Simulation summary

| Crystal | Symmetry | System | Theory | Calculated minimum vertical band gap [eV] | measured |
|---|---|---|---|---|---|
| α-lithium iridate (010) | C2/m | film thickness 12.6 Å | r²SCAN+rVV10 | 0.192 | bulk Li2IrO3 (C2/m): band gap 0.34 eV (optical conductivity onset) |